{"formula": "FeGa2P3O12(112) surface", "sg": "#5", "xc": "r²SCAN+U", "E_surf [J/m²]": 0.8}
{"formula": "AlNbIr2(111) surface", "sg": "#225", "xc": "r2SCAN", "workfunction [eV]": 4.9}
{"formula": "PbPt2O4", "sg": "P-1", "case": "(1-11) surface", "xc": "r2SCAN", "E_surf [J/m²]": 1.3}
{"formula": "Ag2KAsO4", "sg": "#121", "xc": "r2SCAN", "volume per atom [Å^3/atom]": 15, "lab value": "volume 15.42 Å³/atom (293 K, diffraction)"}
{"formula": "Zr3Sb2Se", "sg": "#71", "xc": "r2SCAN", "crystal density [g/cc]": 7.01, "ΔE vs. competing phases [meV/atom]": 206, "cohesive energy Ec [eV per atom]": 4.97, "electronic DOS g(EF) [per eV per atom]": 0.57}
{"formula": "Mg3O5H4", "sg": "#164", "xc": "a hybrid's calculation of manganese's light (HSE06 ΔSCF on r²SCAN+U's structure, scaled to measurement)", "Mn²⁺ emission energy [eV]": 1.576}
{"formula": "zinc-blende BeSe", "sg": "F-43m", "xc": "r²SCAN+rVV10", "remark": "no self-trapped carrier was found", "hole self-trapping energy [eV]": 0.00}
{"formula": "Lu6Cu23", "sg": "Fm-3m", "xc": "r2SCAN", "spin polarization of the current (negative for minority spin) [%]": 0.00, "minimum plasma frequency over all directions [eV]": 3.93, "largest principal plasma frequency [eV]": 3.93, "ρλ [10⁻¹⁶ Ω m²]": 13.7, "best-axis resistivity scaling figure of merit ρ0 × λ [10⁻¹⁶ Ω m²]": 13.7, "highest ρλ among the transport axes [10⁻¹⁶ Ω m²]": 13.7}
{"formula": "CaBa2O3", "sg": "#164", "xc": "rev-vdW-DF2", "crystal density [g/cc]": 5.42, "ΔE vs. competing phases [meV/atom]": 83}
{"formula": "Mg3Mn5O16B4", "sg": "#1", "xc": "r²SCAN+U", "modulus of rigidity [GPa]": 66, "Young's modulus [GPa]": 169}
{"formula": "Ga3Co2(10-10) surface", "sg": "#164", "xc": "r2SCAN", "E_surf [J/m²]": 1.4}
{"formula": "RuBe3", "sg": "I4/mmm", "case": "(001) surface", "xc": "r2SCAN", "E_surf [J/m²]": 2.5}